Computed values

compound, symmetry, system, experiment, method, result
As2TeS2, C2/m, -, -, G0W0 with spin-orbit coupling, computed band gap 1.13 eV
orthorhombic Fe3GaAl2, "Pmmm, #47", -, -, r²SCAN, density 6.38 g/cm³; energy above competing phases 47 meV/atom; cohesive energy 4.17 eV/atom; states at Fermi level 0.22 per eV per atom
monoclinic FeTi4S8, "C2/m, #12", (42-3) surface, -, r²SCAN, work function 5.08 eV
A15 Nb3Ir, -, (221) surface, -, r²SCAN, surface energy 2.91 J/m2
cubic ordered Sn0.25Ge0.75Te, "Pm-3m, #221", pair: Ge Sn, -, a learned potential, "cost of the cheapest exchange of two atoms by a learned potential, in cells that it relaxed and DFT didn't -0.17 eV; height of the lowest other order in the smallest cells, or in any if it lies clearly below the crystal, by a learned potential, in cells that it relaxed and DFT didn't -12 meV per atom"
hexagonal Nb2V3Si, "P6_3/mmc, #194", -, -, r²SCAN, energy of formation -0.36 eV/atom
Sr2FeAl3O8, P21, -, -, r²SCAN, bulk modulus 77 GPa
Zn2SnS4, I-42m, -, -, derived from the RPA on formation and cohesion (on r2SCAN's orbitals), formation energy per S atom by the RPA -1.37 eV
tetragonal CaAg2Ge2, "I4/mmm, #139", compare: mixture, volume = 20.49 Å³/atom (diffraction), GGA-PBEsol, volume in PBEsol 19.84 Å³ per atom; formation energy in PBEsol -0.351 eV per atom
tetragonal YMn2Si2, "I4/mmm, #139", -, -, "r2SCAN, by a search for non-collinear orders", net moment with spins free to turn 0.00 μB per formula unit
ilmenite sodium niobate, -, (10-14) surface, -, r²SCAN, surface energy 0.60 J/m2
LaMn4Si2, Cmmm, -, -, r²SCAN, net moment 0.00 μB/atom
Ti2ZnN, P63/mmc, -, -, r²SCAN, bulk modulus 153 GPa
monoclinic Pd7Se2, "P2_1/c, #14", -, -, r²SCAN, bulk modulus 145 GPa
ZrTiC, Imma, -, -, r²SCAN, net moment 0.00 μB/atom
monoclinic Mn3OF5, "C2/m, #12", -, -, r2SCAN+U, shear modulus 35 GPa; Young's modulus 93 GPa